Computed values

ordered Rb0.5K0.5LiCdTe2 in C222; DFT (PBEsol); isotropic aggregate VS 1.423 km s⁻¹; ΘD (elastic) 151.3 K
Pb2TeSe6 in C2/m; SOGGA; density of states within about 0.2 eV of the Fermi energy 0.239 states/eV per atom
Pt4B in R-3m; r2SCAN meta-GGA; lattice parameter a 5.561 Å; c-axis length 15.87 Å; crystal density 18.55 g/cc; mean nearest-neighbour (NN) spacing 2.270 Å
ordered HgGeSb1.5P0.5 in C2; MACE-MPA-0 (machine-learned potential); cell volume per atom 29.9 Å^3/atom
Mg3Cd2ZnTe6 in P-4m2, +1.5% strain applied along the [001] axis; HSE12s; calculated electronic band gap 2.37 eV
In6N4PAs in P3m1; r2SCAN meta-GGA; ΔHf -0.03 eV per atom
BaCa2ScO4F in I4/mcm; SevenNet-0 (machine-learned potential); ΔHf -3.16 eV per atom
C4F6 in R-3m; DFT-LDA; ΔHf -1.12 eV per atom
Hf2VS6 in R-3, at a pressure of 2 GPa; OFR2 (remark: doubtful); extinction coefficient at 589 nm 1.504
B-tantalum pentoxide in C2/c, (001)-plane biaxial strain: +0.5%; r2SCAN meta-GGA; cell volume per atom 12.1 Å^3/atom; vs experiment: unstrained Ta2O5 (Pmmm): volume = 12.73 Å³/atom (diffraction)
Sc2S2Te in Immm, +3% (001) biaxial strain, out-of-plane dimension fixed; HSE06 hybrid DFT; calculated minimum direct band gap 2.215 eV; orientationally averaged effective hole mass (harmonic average) 0.315 mₑ; energy difference ΔE with respect to the unstrained lattice 20.27 meV/atom; average of the two in-plane principal stresses (tension taken as positive) 4.142 GPa
Mn6BGe2 in P-62m; DFT (PBEsol); total magnetic moment per atom 0.79 Bohr magnetons per atom
Cr2VNb2N5 in P1; DFT (PBEsol) (remark: doubtful); cell volume per atom 9.3 Å^3/atom
BaTiO3 in Pm-3m, on the lattice of BaTaO3; r2SCAN meta-GGA; B0 129 GPa; vs experiment: unstrained BaTiO3 (cubic perovskite, Pm-3m): bulk modulus = 200 GPa
HfPd2Te3Se3 in P3m1; MACE-MPA-0 (machine-learned potential); ΔHf -0.57 eV per atom
Pb2Sn2HgS5 in Cm; GLLB-SC (remark: doubtful); orientationally averaged effective hole mass (harmonic average) 0.608 mₑ